Computed values

orthorhombic Bi2Se3 (space group Pnma, No. 62) was studied in PBE+D3(BJ), where its cell length a equals 11.66 angstrom, its unit-cell parameter b equals 4.120 angstrom, its length of lattice vector c equals 11.43 angstrom, its crystal density equals 7.924 g cm⁻³, its mean distance to the closest neighbouring atom equals 2.813 angstrom and its shortest Bi–neighbor distance in the first coordination shell equals 2.763 angstrom. In the lab, it shows a = 11.83, b = 4.09, c = 11.62 Å (diffraction, on the paper's own axes). In the lab, Bi2Se3 (R-3m) shows a density of 7.51 g/cm³ (298 K).
Within DFT-r2SCAN, hexagonal BaHgBi (space group P63/mmc, No. 194) (1 GPa) is found to have a cell length a of 5.312 angstrom, a length of lattice vector c of 8.494 angstrom, a crystal density of 8.752 g cm⁻³, a mean distance to the closest neighbouring atom of 3.288 angstrom and an avg. NN distance at the Hg site (3 neighbors) of 3.067 angstrom.
Within DFT-r2SCAN, trigonal Mg3Zn3S5Se (space group P3m1, No. 156) (under uniaxial strain of -2.25% in the [11-20] direction) is found to have a cell length a of 3.941 angstrom, a length of lattice vector c of 19.39 angstrom, a crystal density of 3.291 g cm⁻³, a mean distance to the closest neighbouring atom of 2.380 angstrom, a shortest S–neighbor distance in the first coordination shell of 2.329 angstrom and a longest S–X distance (X = first-shell neighbor) of 2.450 angstrom.
Within DFT-PBEsol, hexagonal Ba6AgIn (space group P-6m2, No. 187) (1.5 GPa) is found to have a cell length a of 7.803 angstrom, a crystal density of 5.681 g cm⁻³, a longest In–X distance (X = first-shell neighbor) of 3.904 angstrom and a volumetric change of -7.958 %.
Within DFT-PBEsol, BaMn2Sb2 (space group I4/mmm) (remark: not the ground state) is found to have a cell length a of 4.441 angstrom, a length of lattice vector c of 12.53 angstrom, a crystal density of 6.595 g cm⁻³ and a mean distance to the closest neighbouring atom of 2.830 angstrom. Measurements on it find a = 4.397, c = 14.33 Å (tetragonal ThCr2Si2-type, single crystal, 300 K, single-crystal XRD).
rhombohedral TiAl3O6 (space group R3, No. 146) was studied in DFT-PBEsol, where its cell length a equals 4.887 angstrom, its length of lattice vector c equals 13.26 angstrom, its crystal density equals 4.083 g cm⁻³, its mean distance to the closest neighbouring atom equals 1.886 angstrom, its shortest O–neighbor distance in the first coordination shell equals 1.862 angstrom and its longest O–X distance (X = first-shell neighbor) equals 2.107 angstrom.
Within DFT-PBE, orthorhombic Co7Zn5B3 (space group Pmma, No. 51) is found to have a cell length a of 10.63 angstrom, a unit-cell parameter b of 2.691 angstrom and a length of lattice vector c of 10.96 angstrom.
Within DFT-PBEsol, Fe3CoNi8 (space group Pmmm) (-1.2% biaxial strain in the (001) plane) is found to have a cell length a of 3.432 angstrom, a unit-cell parameter b of 3.471 angstrom, a length of lattice vector c of 10.56 angstrom, a crystal density of 9.189 g cm⁻³, a mean distance to the closest neighbouring atom of 2.441 angstrom and a shortest Co–neighbor distance in the first coordination shell of 2.441 angstrom.
Within DFT-PBEsol, tetragonal ordered MgSn0.5Si0.5N2 (space group I-4, No. 82) is found to have a cell length a of 4.711 angstrom, a length of lattice vector c of 8.798 angstrom, a crystal density of 4.277 g cm⁻³ and a mean distance to the closest neighbouring atom of 1.885 angstrom.
Within DFT-PBEsol, trigonal YGa4BN6 (space group P3m1, No. 156) is found to have a cell length a of 3.180 angstrom, a length of lattice vector c of 15.66 angstrom, a crystal density of 5.604 g cm⁻³ and a mean distance to the closest neighbouring atom of 1.877 angstrom.
Within DFT-PBE, rhombohedral TaNb2V2N5 (space group R3m, No. 160) (6 GPa) is found to have a cell length a of 3.024 angstrom, a length of lattice vector c of 37.14 angstrom, a crystal density of 9.122 g cm⁻³, a mean distance to the closest neighbouring atom of 2.125 angstrom, a shortest Ta–neighbor distance in the first coordination shell of 2.162 angstrom and a longest Ta–X distance (X = first-shell neighbor) of 2.163 angstrom.
Within DFT-PBEsol, orthorhombic VW2 (space group Fmmm, No. 69) (biaxially strained by -0.8% in the (001) plane) is found to have a cell length a of 3.074 angstrom, a unit-cell parameter b of 4.393 angstrom, a length of lattice vector c of 13.08 angstrom, a crystal density of 15.74 g cm⁻³, a mean distance to the closest neighbouring atom of 2.634 angstrom and a shortest W–neighbor distance in the first coordination shell of 2.634 angstrom.